r2SCAN gives tetragonal MnNiAl2 (#123) a volume per atom of 12.7 A^3/atom.

r2SCAN predicts that monoclinic Ti6C5 (10-1) (#12) has a work function of 3.93 eV.

r2SCAN gives triclinic MgMoO4 (#2) a volume per atom of 10.9 A^3/atom. In experiments on MgMoO4 (C2/m), the volume is 13.23 Å³/atom (293 K, diffraction).

r2SCAN gives tetragonal TiMoN2 (#123) a calculated VBM–CBM gap of 0.00 eV.

r2SCAN+rVV10 gives orthorhombic Ca3Bi2O (110) (#63) a surface energy per unit area of 0.69 J/m2.

r2SCAN gives half-Heusler NaCdAs a shear modulus G of 27 GPa and an elastic modulus of 67 GPa.

r2SCAN predicts that BaAg2O2 (I41/amd) has a bulk modulus K of 67 GPa.

G0W0 from r2SCAN predicts that orthorhombic CsDyCdSe3 (#63) (remark: 4f levels left out) has a calculated Eg,dir − Eg (G0W0, no excitonic effects) of 0.00 eV.